## hexagonal LiSr$_{2}$Ni$_{3}$ in P6$_{3}$/mmc, no. 194, spin polarization neglected
r2SCAN meta-GGA results
volume: 26.0 A^3/atom

## NaCaScO3 in C2/m
r2SCAN meta-GGA results
volume: 12.3 A^3/atom

## cubic Cs$_{2}$GeF$_{6}$ in Fm-3m, no. 225
r2SCAN meta-GGA results
density: 4.15 g/cm³
energy of cohesion: 4.19 eV per atom
lab value: density 4.1 g/cm³ (I1_1)

## tetragonal MnPt$_{2}$N in I4/mmm, no. 139
DFT (PBE) results
density: 15.08 g/cm³
formation energy ΔE$_{cp}$ relative to the most competing phases: 298 meV/atom
energy of cohesion: 5.06 eV per atom
total DOS at the Fermi energy: 0.48 per eV per atom

## hexagonal ScWC$_{2}$ in P6$_{3}$/mmc, no. 194
r2SCAN meta-GGA results
density: 9.48 g/cm³
energy of cohesion: 7.26 eV per atom
total DOS at the Fermi energy: 0.74 per eV per atom

## Pt2SbSe2 in P63/mmc
r2SCAN meta-GGA results
heat of formation: -0.35 eV per atom

## Co2NbIn in Fm-3m
r2SCAN meta-GGA results
density: 9.34 g/cm³
formation energy ΔE$_{cp}$ relative to the most competing phases: -48 meV/atom
energy of cohesion: 4.70 eV per atom
total DOS at the Fermi energy: 0.21 per eV per atom

## Cs3Sn3Bi in P63
r2SCAN+rVV10 results
heat of formation: -0.33 eV per atom

## CsFeOSe in P41
r2SCAN meta-GGA results
volume: 26.1 A^3/atom

## orthorhombic LiCaN in Pnma, no. 62
r2SCAN+rVV10 results
modulus of elasticity in shear: 44 GPa
Young's modulus E: 110 GPa

## Na3Co2SbO6 in C2/m
r2SCAN+U results
remark: the magnetic order is undecided
net magnetic moment μ: 0.50 μ_B/atom

## orthorhombic BaCdSiSe$_{4}$ in Ama2, no. 40
HSE06 hybrid DFT results
theoretical minimum direct band gap: 3.05 eV

## tetragonal K$_{2}$UO$_{4}$ in I4/mmm, no. 139
r2SCAN meta-GGA results
heat of formation: -2.85 eV per atom
lab value: formation enthalpy -1921.3 kJ/mol, or -2.8447 eV/atom (298 K)

## monoclinic Ti$_{2}$O$_{3}$ in C2/c, no. 15
r2SCAN+U results
heat of formation: -3.13 eV per atom
lab value: Ti2O3 (R-3c): formation enthalpy -1521 kJ/mol (298 K, Kubaschewski thermochemical tables)

## orthorhombic NaAu$_{3}$O$_{2}$ in Ibam, no. 72
HSE06 hybrid DFT results
theoretical band-gap energy: 1.75 eV

## tetragonal Ba$_{3}$Tb$_{2}$O$_{5}$Cl$_{2}$ in I4/mmm, no. 139
r2SCAN+rVV10 results
volume: 20.2 A^3/atom

## rhombohedral CsHg$_{3}$SbO$_{6}$ in R-3, no. 148
r2SCAN+rVV10 results
bulk elastic modulus: 35 GPa

## trigonal Cu$_{2}$MnF$_{6}$ in P-3m1, no. 164
DFT (PBE) results
density: 2.53 g/cm³
formation energy ΔE$_{cp}$ relative to the most competing phases: 94 meV/atom
energy of cohesion: 3.74 eV per atom

## LaMg2Si2 in P4/mmm
r2SCAN meta-GGA results
modulus of elasticity in shear: 54 GPa
Young's modulus E: 128 GPa

## triclinic PCl$_{6}$ in P-1, no. 2
r2SCAN+D4 results
volume: 28.2 A^3/atom

## monoclinic FeCrF$_{6}$ in P2$_{1}$/c, no. 14
r2SCAN+U fit to orders results
spin-wave bandwidth from exchange constants fitted to magnetic orderings: 40 meV
Curie-Weiss temperature from energy mapping: -309 K
spin-wave speed c from a spin model fitted to the energies of magnetic orderings: 9.1 km/s
mean-field Néel temperature T_N from energy mapping: 343 K

## triclinic BaNi$_{2}$Ge$_{2}$O$_{8}$ in P-1, no. 2
r2SCAN+U results
theoretical minimum direct band gap: 0.91 eV

## rhombohedral Cu$_{2}$ScS$_{3}$ in R3m, no. 160
DFT (PBE) results
volume: 18.2 A^3/atom

## hexagonal MoBe$_{2}$C$_{2}$ in P6$_{3}$/mmc, no. 194
DFT (PBE) results
bulk elastic modulus: 268 GPa

## trigonal Li$_{2}$NbAs$_{2}$ in P-3m1, no. 164
r2SCAN meta-GGA results
remark: the magnetic order is undecided
max. atomic moment: 0.48 μB
μ$_{0M}$: 0.08 T
unsigned degree of spin polarisation at E$_{F}$: 0.0 %
FM stabilisation energy against the most favourable competing order: -0.1 meV per magnetic atom

## NbVNi2B2 in P21/m
r2SCAN meta-GGA results
heat of formation: -0.58 eV per atom

## hexagonal NbIn$_{7}$S$_{2}$ in P-6m2, no. 187
r2SCAN meta-GGA results
volume: 24.2 A^3/atom

## trigonal VWOs in P-3m1, no. 164
r2SCAN meta-GGA results
max. atomic moment: 0.64 μB
μ$_{0M}$: 0.16 T
unsigned degree of spin polarisation at E$_{F}$: 47 %
FM stabilisation energy against the most favourable competing order: 8 meV per magnetic atom

## RbNaIn2Te4 in I422
r2SCAN+rVV10 results
density: 5.24 g/cm³
formation energy ΔE$_{cp}$ relative to the most competing phases: 15 meV/atom
energy of cohesion: 2.96 eV per atom

## hexagonal ZrNi$_{3}$B$_{2}$ in P6/mmm, no. 191
r2SCAN meta-GGA results
net magnetic moment μ: 0.25 μ_B/atom

## hexagonal YZrI$_{6}$ in P-62m, no. 189
r2SCAN+rVV10 results
density: 4.79 g/cm³
formation energy ΔE$_{cp}$ relative to the most competing phases: 15 meV/atom
energy of cohesion: 3.73 eV per atom

## MnKO₄ in I4₁/a
r2SCAN+U results
density: 2.77 g/cm³
lab value: MnKO4 (orthorhombic, Pnma): density 2703 kg/m³ (298 K)